Calculated properties

| formula | space group | case | method | remark | result | experimental value |
|---|---|---|---|---|---|---|
| CaPt<sub>3</sub>Cu<sub>2</sub> | P6/mmm | neutral native Ca interstitial, 36-atom cell, from the pure elements | WC | doubtful: it includes the strain energy of another functional's geometry | defect formation energy -0.60 eV | - |
| Pt<sub>2</sub>SSe<sub>2</sub>Te | P2<sub>1</sub> | isolated sheet, 3 layers | rev-vdW-DF2 | doubtful | E<sub>vac</sub> − E<sub>CBM</sub> 5.08 eV | - |
| Zr<sub>2</sub>Nb<sub>2</sub>BiSb | Cmcm | - | BEEF-vdW | doubtful: it includes the strain energy of another functional's geometry | ΔH<sub>mix</sub> relative to ZrNbSb (I4/mmm) and ZrNbBi (I4/mmm) 8.355 meV/atom | - |
| ordered Zr<sub>0.5</sub>Ti<sub>0.5</sub>I<sub>2</sub> | Cm | - | HSE12 | - | theoretical energy band gap 0.48 eV | - |
| ZrNi<sub>6</sub>Ge<sub>6</sub> | P-31m | neutral Zr-on-Ge antisite defect (site 1 of 3), 39-atom cell | DFT (PBEsol) | - | average outward displacement of the defect's nearest neighbors 0.110 Å; maximum displacement of a host atom from its unrelaxed position 0.135 Å | - |
| FeSi2 | Cmce | Be substituting for Si (site 2 of 2), 1 in 16 | PBEsol+DMFT | - | maximum dynamically screened moment of a d shell in the paramagnetic state 0.926 Bohr magnetons; maximum short-time (τ = 0) d-shell moment 1.843 Bohr magnetons | - |
| MgCd<sub>2</sub>Sn<sub>2</sub>Se<sub>5</sub>(11-20) surface | R3m | 4.1 Å film | HSE06 hybrid DFT | - | theoretical lowest direct bandgap 2.769 eV | - |
| W<sub>2</sub>CoPt(100) surface | I4/mmm | 7.5 Å film | EV93 | - | workfunction 4.04 eV | - |
| Ti<sub>2</sub>FeRh<sub>2</sub>CuAl<sub>2</sub> | P-4m2 | neutral Fe-on-Cu antisite defect, 32-atom cell | DFT (PBEsol) | - | average DOS within approximately ±0.4 eV of the Fermi level 0.479 states/eV per atom | - |
| Zr<sub>3</sub>GeN | Cmcm | - | r2SCAN meta-GGA | - | unit-cell edge length a 3.498 Å; b lattice parameter 11.19 Å; lattice constant c 8.637 Å | - |
| Sc<sub>3</sub>AsSe | P2<sub>1</sub>/m | - | HSE06 hybrid DFT | doubtful: it includes the strain energy of another functional's geometry | ΔE<sub>f</sub> -1.34 eV/atom | - |
| Lu2Si2O7 | C2/m | Re substituting for Si, 1 in 6 | HSE03 | - | theoretical width of the largest electronic gap close to E<sub>F</sub> 2.919 eV; theoretical E<sub>LUMO</sub> − E<sub>HOMO</sub> 1.887 eV; net spin magnetic moment per cell 1 Bohr magnetons; largest atomic spin magnetic moment 0.516 Bohr magnetons | undoped Lu2Si2O7 (C2/m): optical gap 7.15 eV (10 K, exciton peak in synchrotron VUV luminescence excitation) |